Simulation summary

* trigonal C8PbSi7 (space group P3m1, No. 156): DFT-PBE (remark: doubtful: it includes the strain energy of another functional's geometry) formation enthalpy 0.08 eV/atom
* trigonal HfN3NbZr (space group P3m1, No. 156): PET-OMAD-S (machine-learned potential) (remark: without LO-TO splitting) highest phonon wavenumber at q = 0 (without LO–TO splitting) 560 1/cm
* AlBNSb (space group Pmm2): DFT-PBE (remark: without LO-TO splitting) highest phonon wavenumber at q = 0 (without LO–TO splitting) 843 1/cm
* monoclinic Ge2N6SiZn3 (space group C2/m, No. 12): HSE06@PBE theoretical band-gap energy 2.27 eV
* rhombohedral GeN2Zn (space group R-3m, No. 166), (10-10)-plane biaxial strain: +1.5%: DFT-PBEsol (remark: without LO-TO splitting) highest phonon wavenumber at q = 0 (without LO–TO splitting) 610 1/cm [observed: unstrained GeN2Zn (Pna21): highest zone-centre phonon 785.9 cm⁻¹ (single crystal, polarized micro-Raman)]
* trigonal CuScTe2 (space group P3m1, No. 156), uniaxial strain ∥ [11-20]: +1%: DFT-PBE elastic strain energy 0.482 meV per atom, σ (uniaxial, tension positive) 0.625 GPa
* CrMn2Ni3P3 (space group Amm2): DFT-PBEsol density of states N(E) averaged over approximately EF ± 0.2 eV 0.728 states/eV per atom, spin polarization P close to the Fermi level -23.14 %, largest local magnetic moment (spin contribution) 2.359 μB
* tetragonal Hf2O9SnSr3 (space group P4/mmm, No. 123): DFT (r2SCAN) formation enthalpy -3.31 eV/atom
* hexagonal ordered Co2In0.5Al0.5 (space group P-6m2, No. 187): PET-OMat-S (machine-learned potential) B0 147 GPa
* trigonal CdS3Te3Zn5 (space group P3m1, No. 156): Stillinger-Weber (force field) lowest optical phonon frequency at Γ (imaginary shown as negative) 33.29 1/cm
* rhombohedral CoGe4Pd (space group R-3m, No. 166), under 10 GPa: DFT-PBEsol V/N 15.1 Å3/atom
* tetragonal ordered SnS0.5Te0.5 (space group P4/mmm, No. 123): SevenNet-l3i5 (machine-learned potential) formation enthalpy -0.28 eV/atom